r2SCAN+rVV10 predicts that HfRhCu2 (space group #216) has a density of 11.77 g/cm³, an energy above competing phases of 177 meV/atom, a cohesive energy of 5.50 eV/atom and a states at Fermi level of 0.59 per eV per atom.
DFT-r2SCAN gives TiGeO4 (space group #65) a depth of the self-trapped electron's level of 0.61 eV and an electron self-trapping energy of 0.02 eV.
In the lab, SiO2 (hexagonal) shows a density of 2650 kg/m³ (298 K). In the lab, SiO2 (phase not stated) shows a cohesive energy of 6.41 eV per atom. r2SCAN+rVV10 predicts that SiO2 (space group #12) has a density of 1.71 g/cm³, an energy above competing phases of 42 meV/atom and a cohesive energy of 6.52 eV/atom.
DFT-HSE06 gives Ba2CoSi2O7 (space group #113) a largest atomic moment of 2.55 μB, a magnetisation of 0.00 T and a lead of parallel spins over the best other order of -3 meV per magnetic atom.
DFT-r2SCAN predicts that ZrSn2O6 (space group #60) has a mean surface energy of the equilibrium shape of 1.45 J/m², a share of the equilibrium shape on its main form of face of 56 %, a flatness of the equilibrium shape of 1.05, an elongation of the equilibrium shape of 1.05, a sphericity of the equilibrium shape of 0.93 and a formation energy of a 5 nm particle of -2.322 eV per atom.
HSE06+D3 predicts that InGaTe3 (space group #9) has a formation energy of -0.37 eV/atom.
r2SCAN+rVV10 predicts that interstitial N in Mg4CdTe5 (space group P3m1) has a binding energy of one added N atom of -2.69 eV, a volume that one added N atom takes up of 3.1 Å³ and a change of the cell's net moment with one N atom added of 1 μB.
r2SCAN, against HSE06's band edges predicts that the H interstitial in AgTaP2O6(P2O7) (space group #19) has a defect's donor level, below the conduction-band bottom of 1.30 eV, a defect's deepest level, from the nearer band edge of 1.30 eV and a formation energy of interstitial H⁺ at the valence-band top, from H2 gas of -1.26 eV.
PBE0 predicts that Ba8Sr23ScO32 (space group #123) has a density of 5.30 g/cm³ and an energy above competing phases of 79 meV/atom.
DFT-r2SCAN gives the (100) surface of Y2Mo3Si4 (space group P21/c) a work function of 4.12 eV.
DFT-r2SCAN predicts that BaRh2P2 (space group #139) has a magnetic moment of 0.00 μB/atom.
DFT-r2SCAN gives Sr3Ga2O6 (space group #161) a bulk modulus of 86 GPa.
r2SCAN+rVV10, against HSE06's band edges predicts that Tl on Ge's site in Ge4SiSe6 (space group Cc) has a defect's donor level, below the conduction-band bottom of 1.56 eV, a defect's acceptor level, above the valence-band top of 0.13 eV and a defect's deepest level, from the nearer band edge of 0.13 eV.
r2SCAN+rVV10 predicts that Cu2CdGeTe3Se (space group #8) has a density of 6.00 g/cm³, an energy above competing phases of 25 meV/atom and a cohesive energy of 3.22 eV/atom.
DFT-r2SCAN predicts that Tm2MgS4 (space group Fd-3m) (remark: 4f levels left out) has a calculated band gap of 2.36 eV.
DFT-HSE06 predicts that Zn2Sn2As3P (space group #5) has a calculated least direct gap of 0.97 eV and a calculated band gap with spin-orbit coupling of 0.89 eV.
DFT-r2SCAN gives CeNi5B2 (space group #71) a formation energy of -0.39 eV/atom.
an optimally tuned hybrid (PBE-based) gives tetragonal Na3PS4 (space group P-421c) a calculated excess of the least direct gap over the band gap, by the optimally tuned hybrid of 0.00 eV, a tuned share of exact exchange at short range of 34.8 % and a spread of the Wannier function that it's tuned on of 3.20 Å².
DFT-r2SCAN predicts that the (001) face of PrIrSn2 (space group #71) has a surface energy of 0.97 J/m2.
r2SCAN+rVV10 gives Ba2Sb2S5 (space group #29) a volume of 28.6 Å³/atom.
r2SCAN for the defects, against the other code's G0W0 band edges gives Zn3BeO4 (space group #121) a p-type doping limit above G0W0's valence-band top of 1.03 eV and a n-type doping limit below G0W0's conduction-band bottom of -0.96 eV.
DFT-r2SCAN predicts that HfFeAl (space group #38) has a formation energy of -0.39 eV/atom.
r2SCAN+rVV10 gives Ba2PtSb2 (space group #12) a density of 7.12 g/cm³, an energy above competing phases of 30 meV/atom, a cohesive energy of 4.34 eV/atom and a states at Fermi level of 0.38 per eV per atom.
DFT-HSE06 gives double perovskite La2FeCrO6 (space group #14) a magnetic moment of 0.20 μB/atom.
DFT-r2SCAN gives the (100) face of Mo2O3 (space group #127) a work function of 5.66 eV.
DFT-HSE06 gives MoI2 (space group #64) a calculated least direct gap of 2.54 eV.
DFT-r2SCAN gives the (30-31) face of YRh5 (space group #191) a surface energy of 1.95 J/m2.
r2SCAN+rVV10 predicts that Sr5Bi2Te2S6 (space group #164) has a volume of 28.9 Å³/atom.
DFT-r2SCAN gives the (100) face of ScPtSi (space group #62) a surface energy of 1.77 J/m2.
r2SCAN, against HSE06's band edges gives a substitutional Li impurity at the Zn site in Zn2SiO4 phase IV a dopant acceptor level above the valence-band top of 1.46 eV.
In the lab, Ca3WO6 (P21/c) shows a volume of 12.91 Å³/atom (diffraction). HSEsol predicts that Ca3WO6 (space group #14) has a volume of 12.5 Å³/atom.
DFT-HSE06 gives Pb4TeBr6 (space group #8) a calculated least direct gap of 2.38 eV.